Computed values

cubic spinel cadmium indate was studied in LAK, where its E_form equals -1.82 eV atom⁻¹.
Within r²SCAN0, chalcopyrite silver indium selenide (I-42d, No. 122) is found to have an E_form of -0.65 eV atom⁻¹. When it is measured, the formation enthalpy is -241.8 kJ/mol.
Within optB86b-vdW, CdCl2-type nickel(II) chloride is found to have an E_form of -0.81 eV atom⁻¹. Measurements on it find a formation enthalpy of -305.5 kJ/mol, or -1.055 eV/atom (CdCl2 type).
hexagonal Mn3Ge was studied in DFT-LDA, where its E_form equals -0.02 eV atom⁻¹.
Within BEEF-vdW, with its ensemble's spread, the Pr-Pt compound PrPt2 (Fd-3m, No. 227) is found to have an E_form of -1.01 eV atom⁻¹.
Within rVV10, cubic Laves phase Co2Sc is found to have an E_form of -0.37 eV atom⁻¹. Measurements on it find a formation enthalpy of -97.49 kJ/mol, or -0.3368 eV/atom (powder, direct synthesis calorimetry).
Within r²SCAN+D3, CsCl-type AgSc is found to have an E_form of -0.27 eV atom⁻¹. As measured, it has a formation enthalpy of -52.5 kJ/mol.
Ga3SmK3B12S12I (P6322, No. 182) was studied in revPBE, where its E_form equals -0.80 eV atom⁻¹.
Li2MoO6Te (P21/c, No. 14) was studied in r²SCAN+D4, where its E_form equals -1.97 eV atom⁻¹.
Within BLYP, the Gd-In compound GdIn3 (Pm-3m, No. 221) is found to have an E_form of -0.36 eV atom⁻¹.
Within DFT (PBE), thorium sesquisulfide (Pnma, No. 62) is found to have an E_form of -1.97 eV atom⁻¹. Experiment gives it a formation enthalpy of -258.6 kcal/mol, or -2.243 eV/atom (298 K, solution calorimetry).
boron antimonide (F-43m, No. 216) was studied in HSEsol, where its E_form equals 0.29 eV atom⁻¹.